Computed values

formula  symmetry  case  functional  remark  result  lab value
ScGaAl2S6  R3  -  DFT-r2SCAN  -  ΔH_f -1.27 eV/atom  -
InBCO  -  sheet  DFT-HSE06  doubtful  ionisation energy 8.26 eV  -
SrAl2SnO6  I-42m  -  SCAN  -  ΔH_f -2.77 eV/atom  -
Y3Sc2Al2N7  R3m  -1.5% biaxial strain in the (0001) plane  DFT-PBE  -  calculated VBM–CBM gap 0.15 eV  -
β-cobalt  -  -  DFT-PBEsol  -  mass density 9.409 g/cm3; mean NN distance 2.450 Å; unit-cell edge length a 3.465 Å; mean bond length between the Co site and its 12 nearest neighbours 2.450 Å  density 8.7 g/cm³ (α, fcc, high-temperature phase), a = 3.54 Å
beta-germanium nitride  -  (0001) plane strained biaxially by +1.5%  DFT-PBEsol  -  lattice strain Δd/d_0 of the (0001) planes -0.639 %  -
Mg5Cd2O7  C2/m  -  SevenNet-0 (machine-learned potential)  -  Hill-averaged shear modulus G_H 65.74 GPa; modulus of elasticity (Hill average) 171.0 GPa; isotropic Poisson ratio (VRH) 0.301; isotropic aggregate V_P 6.801 km s⁻¹; polycrystalline shear wave velocity 3.631 km s⁻¹; Debye temperature (elastic) 544.6 K  -
carbon  -  atomically thin sheet, +0.5% in-plane biaxial strain  GFN1-xTB (tight binding)  -  calculated VBM–CBM gap 0.00 eV  -
trigonal K3Cl2Br  P-3m1  (0001) plane strained biaxially by +1%  CHGNet 0.3.0 (machine-learned potential)  without LO-TO splitting  top zone-centre optical mode 102 cm-1  -
monoclinic W3MoTe8  Pm  -  PBE+D3(BJ)  -  D(E) averaged from about 0.4 eV below to about 0.4 eV above E_F 0.310 states/eV per atom  -
cubic cesium lead bromide  -  uniaxial [110] strain of +3%, laterally clamped  LAK  -  hole effective mass (harmonic mean over directions) 0.231 m0; total energy per atom referenced to zero strain 3.423 meV atom⁻¹; longitudinal stress in uniaxial tension (+) or compression (−) 0.887 GPa  unstrained CsPbBr3 (Pnma): hole mass 0.24 m_e (single crystal, angle-resolved photoelectron spectroscopy)
orthorhombic zirconium diselenide  Pca2_1  -  MACE-MPA-0 (machine-learned potential)  doubtful: it includes the strain energy of another functional's geometry  ΔH_f -1.16 eV/atom  -
hexagonal TiMoSi  P-62m  -  PET-OMat-S (machine-learned potential)  -  cell volume per atom 15.2 Å³/atom  -
HfZrSnO6  P3m1  -  DFT-PBEsol  -  hole effective mass (harmonic mean over directions) 0.971 m0  -
VMnP  P4/nmm  +1% biaxial strain in the (110) plane  DFT-PBE  -  cell volume per atom 12.3 Å³/atom  -
NaBaTiBiO6  F-43m  -  MACE-MPA-0 (machine-learned potential)  -  bulk modulus B 127 GPa  -
rhombohedral RbBe2BO3F2  R32  -  DFT-PBE  -  ΔH_f -2.85 eV/atom  -
NbWMoC3  P-6m2  P-6m2 order with 0% unlike pairs  DFT-r2SCAN  doubtful: it includes the strain energy of another functional's geometry  total energy with respect to the P3m1-ordered phase 11.87 meV atom⁻¹  -
tetragonal InCuO  P4_322  -  DFT-r2SCAN  -  unit-cell edge length a 4.796 Å; c-axis length 9.443 Å; mass density 5.945 g/cm3; mean NN distance 1.999 Å  -
hexagonal La2MoN2O2  P-6m2  -  MACE-MPA-0 (machine-learned potential)  without LO-TO splitting  top zone-centre optical mode 490 cm-1  -
WVSe4  Cmmm  -  MACE-MPA-0 (machine-learned potential)  -  lowest ω_opt(Γ) (< 0 if imaginary) 22.35 cm-1  -
rhombohedral TiWVC2  R3m  -  DFT (LDA)  -  D(E) averaged from about 0.2 eV below to about 0.2 eV above E_F 0.458 states/eV per atom  -
orthorhombic VCoSi  Pnma  (001) plane strained biaxially by +0.5%  DFT-PBE  -  D(E) averaged from about 0.4 eV below to about 0.4 eV above E_F 0.796 states/eV per atom; total energy per atom referenced to zero strain 0.645 meV atom⁻¹; avg. in-plane stress (+ = tension) 1.788 GPa  -
Ge2SeTe  Pmn21  -  r2SCAN+rVV10  -  hole effective mass (harmonic mean over directions) 0.203 m0  -
tetragonal molybdenum  I4/mmm  -  DFT-r2SCAN  -  D(E) averaged from about 0.4 eV below to about 0.4 eV above E_F 0.817 states/eV per atom; highest phonon frequency at q = 0 for the cell used in the calculation 279.6 cm-1  -
trigonal HgZnSTe  P3m1  external pressure of 6 GPa  DFT-PBEsol  -  unit-cell edge length a 3.996 Å; c-axis length 6.942 Å; mass density 7.362 g/cm3; mean NN distance 2.433 Å; shortest Te–neighbor distance in the first coordination shell 2.559 Å; first-shell Te bond distance (max.) 2.705 Å  -
hexagonal TaNbN2  P-6  under biaxial strain of -1.5% in the (0001) plane, other dimensions fixed  DFT-PBE  -  total energy per atom referenced to zero strain 11.96 meV atom⁻¹; avg. in-plane stress (+ = tension) -11.36 GPa  -
rhombohedral Al4C3  R-3m  +1% uniaxial strain along [0001]  DFT-PBEsol  without LO-TO splitting  top zone-centre optical mode 834 cm-1  unstrained Al4C3 (R-3m): highest zone-centre phonon 864.4 cm⁻¹ (powder, Raman)
hexagonal Ag3Au3Sn2  P-6m2  -  r2SCAN+rVV10  -  D(E) averaged from about 0.2 eV below to about 0.2 eV above E_F 0.242 states/eV per atom  -
cubic CuNi4FeS8  F-43m  -  DFT-PBEsol  -  mass density 4.991 g/cm3; mean NN distance 2.182 Å; unit-cell edge length a 9.332 Å; mean bond length between the Ni site and its 6 nearest neighbours 2.257 Å  -
wurtzite AlAs  P63mc  -  DFT-PBE  -  C33 141.7 GPa; C44 32.48 GPa; isotropic Poisson ratio (VRH) 0.253; empirically estimated Vickers hardness 5.944 GPa; isotropic aggregate V_P 5.767 km s⁻¹; polycrystalline shear wave velocity 3.314 km s⁻¹  AlAs (F-43m): longitudinal speed of sound 5.7 km/s (approximate, derived from GaAs/AlAs superlattice line frequencies with elastic model, along growth axis, Raman folded acoustic phonons); AlAs (zincblende, F-43m): Poisson's ratio 0.26, Vickers hardness 5 GPa
tetragonal GeBiGaSe4  I-4m2  external pressure of 1 GPa  DFT-PBE  -  total density of states (TDOS) at E_F 0.291 states/eV per atom  -